A sheet of WMoSe4 in Pmmn (1 layer) was studied in r²SCAN+rVV10, where its computed bandgap energy equals 1.65 eV. Experiment gives Mo0.5W0.5Se2 (monolayer, P63/mmc) an optical gap of 1.65 eV (monolayer, 12 K, photoluminescence).